DFT results

NbO2 (space group I41/a)
functional: PW91
calculated largest energy gap near the Fermi level: 1.386 eV
calculated energy separation between the highest filled and lowest empty states: 0.197 eV
experiment: NbO2 (distorted rutile (tetragonal), I41/a): band gap = 0.76 eV (film, 300 K, spectroscopic ellipsometry and absorption spectroscopy)

AgCd2AlTe4 (space group Pmm2), Br atom occupying a Te lattice site (next to 1 Ag, 1 Al and 2 Cd), on 1 of 16 sublattice sites
functional: GGA-PBEsol
mean density of states in a window of roughly ±0.4 eV centred on E_F: 0.093 states/eV per atom